DFT results

crystal  space group  case  method  result  expt.
monoclinic H2Ba2SOI2  Cm  lattice fixed to that of H2Pb2SOI2  r2SCAN+rVV10  lowest optical phonon at the zone centre (negative if imaginary) -179.0 cm⁻¹  -
hexagonal BN  -  at 2 GPa  rev-vdW-DF2  lowest optical phonon at the zone centre (negative if imaginary) 60.32 cm⁻¹; mean lattice thermal conductivity at 300 K 259.6 W/(m K); lattice thermal conductivity across the c axis at 300 K 383.7 W/(m K); mean lattice thermal conductivity at 300 K with a single isotope of each element 318.3 W/(m K)  BN (P63/mmc) at ambient pressure: thermal conductivity = 390 W/(m K) (polycrystal, in the basal plane, 295 K, steady state); BN (α (hexagonal), P63/mmc) at ambient pressure: thermal conductivity = 20 W/(m K) (ceramic)
tetragonal CdIn2SiN4  I-42m  -  DFT (LDA)  lowest optical phonon at the zone centre (negative if imaginary) 120.1 cm⁻¹  -
tetragonal NaCuC2  P4/mmm  -  DFT-HSE06  lowest optical phonon at the zone centre (negative if imaginary) 98.46 cm⁻¹  -